DFT-PBE predicts that B₄AlSbAs₄ (Cm) has a hole effective mass mh* harmonically averaged over directions of 0.244 m_e and a mixing enthalpy with respect to Cm B₄AlSb₅ and Cm B₄AlAs₅ of 1.003 meV/atom.
DFT-r2SCAN predicts that Al₅InP₃As₃ (Cm) has a hole effective mass mh* harmonically averaged over directions of 0.329 m_e and a mixing enthalpy with respect to Cm In₂PAs and Cm Al₂PAs of 8.638 meV/atom.
DFT-r2SCAN predicts that half-Heusler TiCoSb (F-43m) has a hole effective mass mh* harmonically averaged over directions of 0.706 m_e. When it is measured, the hole mass is 1.9 m_e (half-Heusler C1b, single crystal, heavy holes, ARPES).
PW91 predicts that Tl₂ZnI₂Cl₂ (P2₁) (remark: doubtful) has a hole effective mass mh* harmonically averaged over directions of 2.874 m_e.
PBE+D3 predicts that a 2D sheet of P-gold(I) bromide (2-layer stack) (remark: doubtful) has a hole effective mass mh* harmonically averaged over directions of 0.551 m_e.
DFT-PBEsol gives Ti2GeSiO8 (C2) a hole effective mass mh* harmonically averaged over directions of 2.051 m_e, a GH of 16.59 GPa, an aggregate Young's modulus Y (VRH) of 38.53 GPa, a highest Γ-point phonon frequency of the simulation cell of 1075 cm-1, an isotropic Poisson ratio (VRH) of 0.162 and an aggregate compressional wave velocity VP of 4.328 km/s.
DFT-PBEsol predicts that Rb₂Mg₂Br₃I₃ (P6̄m2) has a hole effective mass mh* harmonically averaged over directions of 0.931 m_e, an elastic modulus C11 of 23.68 GPa, an elastic modulus C12 of 9.00 GPa, an elastic modulus C13 of 4.57 GPa, an elastic modulus C33 of 33.49 GPa and an elastic modulus C44 of -2.92 GPa.
GLLB-SC predicts that W2SSe3 (C2/m) has a hole effective mass mh* harmonically averaged over directions of 0.872 m_e.
DFT-PBEsol gives Ba₂ZrSnO₆ (Fm3̄m) (remark: doubtful) a hole effective mass mh* harmonically averaged over directions of 1.178 m_e.
PBE+D3(BJ) predicts that a sheet of Sn5S3Se7 (Cm) (2 layers) has a hole effective mass mh* harmonically averaged over directions of 0.327 m_e.
DFT-PBEsol gives Mg₄Zn₂CdO₇ (C2/m) a hole effective mass mh* harmonically averaged over directions of 1.216 m_e.
PBEsol+D3(BJ) predicts that MgHgI₄ (P2₁/m) has a hole effective mass mh* harmonically averaged over directions of 0.682 m_e.
SCAN predicts that SnGeSe₂ (Pmc2₁) has a hole effective mass mh* harmonically averaged over directions of 0.384 m_e.
DFT-r2SCAN predicts that Ga₆Al₅InAs₃Sb₉ (Cm) has a hole effective mass mh* harmonically averaged over directions of 0.124 m_e and a mixing enthalpy with respect to R3m Ga₂Al₂AsSb₃ and R3m Ga₂In₂AsSb₃ of -4.330 meV/atom.
revTPSS predicts that a 2D sheet of W₂MoTe₄Se₂ has a hole effective mass mh* harmonically averaged over directions of 0.529 m_e.
rSCAN gives In₃GaP₄ (P4̄3m) a hole effective mass mh* harmonically averaged over directions of 0.196 m_e.